Calculated properties

the HfIn(010) surface (Pnma) (4.1 Å thick) was studied in DFT (PBEsol), where its computed band gap equals 0.00 eV.

C3Hf4N (Pm-3m) was studied in MS2, where its computed band gap equals 0.00 eV.

GeO4Sn (I41md) was studied in hybrid DFT (HSE06), where its computed band gap equals 2.53 eV.

the LiO2Ti(100) surface (I41/amd) (10.2 Å thick) was studied in DFT (PBE), where its computed band gap equals 0.00 eV.

Within DFT (r2SCAN), AsNbPTa (Imm2) is found to have a computed band gap of 0.00 eV.

Experimentally, bulk CdTe (F-43m) has a band gap of 1.4 eV (298 K, direct). Within PBE0@PBE, the zinc-blende cadmium(II) telluride(110) surface (F-43m) (14.0 Å thick) is found to have a computed band gap of 2.47 eV.

In experiments on InSe (R3m), the optical gap is 2.84 eV (nanostructure, 1 layer, 300 K, Photoluminescence). Within HSE06@PBE, a sheet of γ-InSe (R3m) (1 layer) is found to have a computed band gap of 2.31 eV.

the FeB-type NiY(010) surface (6.1 Å thick) was studied in DFT (PBEsol), where its computed band gap equals 0.00 eV.

the AsCs2PZr(010) surface (Immm) (10.7 Å thick) was studied in RPBE, where its computed band gap equals 0.00 eV.

Experiment gives bulk GeO2 (rutile, P42/mnm) a band gap of 4.68 eV. the tetragonal germanium(IV) oxide(100) surface (8.9 Å thick) was studied in hybrid DFT (HSE06), where its computed band gap equals 3.95 eV.

Within PBE0@PBE, the (100) surface of SnSiO4 (Pmn21) (8.9 Å film) is found to have a computed band gap of 2.98 eV.

Co4Mo3Si4V (P-43m) was studied in DFT (PBE), where its computed band gap equals 0.00 eV.